DFT results

Compound; Space group; Case; expt.; Method; Remark; Result
BiInCdTe; #160; -; -; PET-OMAD-S (machine-learned potential); without LO-TO splitting; maximum zone-center phonon frequency (no LO-TO splitting) 150 cm⁻¹
SrRu2GeAs; I4mm; +3% biaxial strain in the (001) plane; -; GGA-PBEsol; -; "average DOS within approximately ±0.2 eV of the Fermi level 0.470 states/eV per atom; strain energy 24.03 meV/atom; average in-plane stress (σxx + σyy)/2 (tensile > 0) 6.831 GPa"
TaSe₂; #166; (0001) biaxial strain, ε∥ = +3%, ε⊥ = 0; -; r²SCAN+D3(BJ); -; "average DOS within approximately ±0.2 eV of the Fermi level 0.627 states/eV per atom; Fermi velocity averaged over the Fermi surface 4.483 10⁵ m/s; strain energy 19.73 meV/atom; average in-plane stress (σxx + σyy)/2 (tensile > 0) 4.381 GPa"
SnTi₂PbO₆; #38; (001) biaxial strain, ε = +1.2%; -; DFT-LDA; doubtful: it relaxed to a cell whose proportions differ from the given one's by over 8%; cell volume per atom 12.2 A^3/atom
CoLuBN; #129; keeping the YCoBN lattice; -; r²SCAN; -; average DOS within approximately ±0.2 eV of the Fermi level 0.224 states/eV per atom
CrYF₆; #148; (0001) biaxial strain, ε = -4.5%; -; PBE0; -; magnetization M 0.38 μB/atom
post-perovskite MgGeO3; Cmcm; -2% biaxial strain in the (010) plane; unstrained MgGeO3 (C2/c): volume = 10.88 Å³/atom (293 K, diffraction); GGA-PBEsol; -; cell volume per atom 8.9 A^3/atom
ZnSeF; #5; (001) biaxial strain, ε = +2.4%; -; r²SCAN; -; wavenumber of the lowest-lying optical phonon at the Brillouin zone centre (negative if imaginary) 63.03 cm⁻¹
NbTi₃Si₂; #65; -; -; GGA-PBEsol; without LO-TO splitting; maximum zone-center phonon frequency (no LO-TO splitting) 359 cm⁻¹
ZrHfN₂Se; #12; -; -; r²SCAN+D3(BJ)+SOC; doubtful; hole effective mass (harmonic mean over directions) 0.425 mₑ
Mg2NbO3; C2/m; -; -; CHGNet 0.3.0 (machine-learned potential); -; bulk modulus 200 GPa
Cu₃AsSeS₃; #160; -; -; PET-OMat-S (machine-learned potential); -; "VRH shear modulus G 23.16 GPa; Young's modulus (Voigt–Reuss–Hill average) 62.63 GPa; highest phonon frequency at q = 0 for the cell used in the calculation 299.8 cm⁻¹; Cu₃AsS₄–Cu₃AsSe₄ mixing energy (P4̄3m endmembers as reference) 5.496 meV/atom; Poisson's ratio νH in the Hill approximation 0.352; aggregate compressional wave velocity VP 4.647 km s⁻¹"
TaMoCN; Pmm2; -; -; r²SCAN-L; -; cell volume per atom 10.7 A^3/atom
Al₄PAs₂Sb; #160; -; -; DFT-LDA; doubtful: it includes the strain energy of another functional's geometry; ΔEf -0.38 eV/atom
BiSc₂Te; #12; -; -; GGA-PBEsol; -; average DOS within approximately ±0.4 eV of the Fermi level 0.563 states/eV per atom
AlGa₆P₃Sb₄; #160; -; -; DFT-LDA; -; computed VBM–CBM gap 0.00 eV
GaAlPdRu; #47; keeping the RuPdZnGa lattice; -; GGA-PBEsol; -; intrinsic resistivity at 300 K 7.2 μΩ cm
Pd2Cl5F3; Cm; -; -; PBE0; -; computed VBM–CBM gap 2.02 eV
CsRbS; P63/mmc; -; -; GGA-PBEsol; -; computed VBM–CBM gap 2.44 eV
Al₂Ga₂BP₅; #160; -; -; TASK; -; average electron effective mass 0.21 mₑ
CsRbLi3I5; Cm; -; -; r²SCAN; -; ΔEf -1.65 eV/atom
In₄GaAsN₄; #8; -; -; r²SCAN; -; ΔEf -0.10 eV/atom
BiK₂CsF₆; #146; -; -; GGA-PBEsol; -; "VRH shear modulus G 10.15 GPa; Young's modulus (Voigt–Reuss–Hill average) 26.87 GPa; elastic constant C11 44.81 GPa; elastic constant C12 24.42 GPa; elastic constant C13 18.52 GPa; elastic constant C33 27.36 GPa"
CsAuC2; P4/mmm; -; -; GGA-PBEsol; -; cell volume per atom 28.9 A^3/atom